[PET-MAD-S 1.6 (machine-learned potential)] tetragonal TiNi in P4/nmm, 7.5 GPa: volume = 12.8 Å³ per atom [observed: TiNi (P21/m) at ambient pressure: volume = 13.70 Å³/atom (diffraction)]
[GGA-PBEsol] hexagonal LaCeCu2Sn2 in P-6m2: lattice constant a = 4.526 Å, lattice constant c = 15.64 Å, density = 7.702 g/cm³, mean distance to the nearest neighbour = 2.807 Å
[GGA-PBE] MgCdNi4O8 in F-43m: net moment = 0.28 μB per atom
[optB86b-vdW] tetragonal MnFePt6 in P4/mmm: volume = 14.8 Å³ per atom
[DFT-LDA] hexagonal FeCo2 in P-6m2, 8 GPa: density of states within about 0.2 eV of the Fermi level = 1.517 states/eV per atom, spin polarisation near the Fermi level = 3.91 %, largest spin moment on one atom = 1.373 μB
[PET-MAD-S 1.6 (machine-learned potential)] orthorhombic Ag5CuSn2 in Pmm2, uniaxial [100] strain of -2.4%: energy relative to the unstrained cell = 2.531 meV/atom, uniaxial stress, positive in tension = -1.892 GPa
[SevenNet-l3i5 (machine-learned potential)] SnGeS3Se in P1: shear modulus (Hill average) = 8.67 GPa, Young's modulus (Hill average) = 21.35 GPa, Poisson's ratio (Hill average) = 0.231, longitudinal speed of sound in a polycrystal = 2.679 km/s, transverse speed of sound in a polycrystal = 1.584 km/s, elastic Debye temperature = 169.4 K
[HSE06@PBE] orthorhombic Ga2PAs in Cmm2, uniaxial [100] strain of -3%: theoretical smallest direct gap = 1.833 eV [observed: GaP0.5As0.5 (alloy, F-43m): smallest direct gap = 2.04 eV (polycrystal, 1e+17 carriers per cm³, 300 K, electroreflectance)]
[GGA-PBEsol] rhombohedral Cd3InAlO6 in R3m, 10 GPa: volume = 13.2 Å³ per atom
[MACE-MPA-0+D3(BJ) (machine-learned potential)] WMoS4, two-dimensional crystal: mean in-plane Young's modulus of the sheet = 154.3 N/m
[EAM (force field)] monoclinic WMo2Pt6 in C2/m, uniaxial [001] strain of -2.4%: energy relative to the unstrained cell = 4.270 meV/atom, uniaxial stress, positive in tension = -3.880 GPa
[DFT-LDA] trigonal SnMoS3Se in P3m1 (remark: doubtful: it includes the strain energy of another functional's geometry): energy of formation = -0.43 eV per atom
[GGA-PBE] orthorhombic Ge2N2O in Cmc2_1, -1.2% (100) biaxial strain: longest distance from O to its first shell of neighbours = 1.793 Å, strain normal to the (100) plane = 0.503 %
[SevenNet-0+D3(BJ) (machine-learned potential)] hexagonal MoSSe in P-6m2, -0.75% (0001) biaxial strain (remark: without LO-TO splitting): top optical phonon = 431 cm⁻¹ [observed: MoSSe (Janus 2H-type monolayer, P3m1): highest zone-centre phonon = 441 cm⁻¹ (monolayer, 298 K, Raman)]
[EAM (force field)] cubic TiTaFe2 in Fm-3m: shear modulus (Hill average) = 56.21 GPa, Young's modulus (Hill average) = 151.6 GPa, elastic constant C11 = 201.6 GPa, elastic constant C12 = 149.0 GPa, elastic constant C44 = 92.93 GPa, Poisson's ratio (Hill average) = 0.348
[AM05] In4O4SeS in P-6m2, +1% biaxial strain in the (0001) plane: energy relative to the unstrained cell = 1.757 meV/atom, mean in-plane stress, positive in tension = 1.796 GPa